First-principles data

orthorhombic Sc4PdSnO in Cmcm, #63
functional: r2SCAN
volume-normalised absorption cross-section of a small spherical particle in water over 400–700 nm: 18 μm²/μm³
volume-normalised absorption cross-section of a small spherical particle in water over 700–1350 nm: 6.0 μm²/μm³

InTe in C2/m
functional: r²SCAN+rVV10
hole eff. mass (12° from [10−1]): 0.12 mₑ
hole eff. mass (b direction): 0.33 mₑ
m_h* (31° from c*): 1.4 mₑ
lab value: InTe (I4/mcm): hole mass 0.2 m_e (in the basal plane, ARPES)

triclinic MnV4O12 in P1, #1
functional: r²SCAN+U
principal component of the electric field gradient at the manganese site: 1.15 ×10²¹ V/m²
η_Q(Mn): 0.51
magnitude of the Mn quadrupole coupling constant: 9.20 MHz
highest ν_NQR(Mn): 2.64 MHz

orthorhombic Cs2ZnH4 in Pnma, #62
functional: r2SCAN
average Bader charge of Cs: 0.80 e
average Bader charge of Zn: 0.60 e
average Bader charge of H: -0.55 e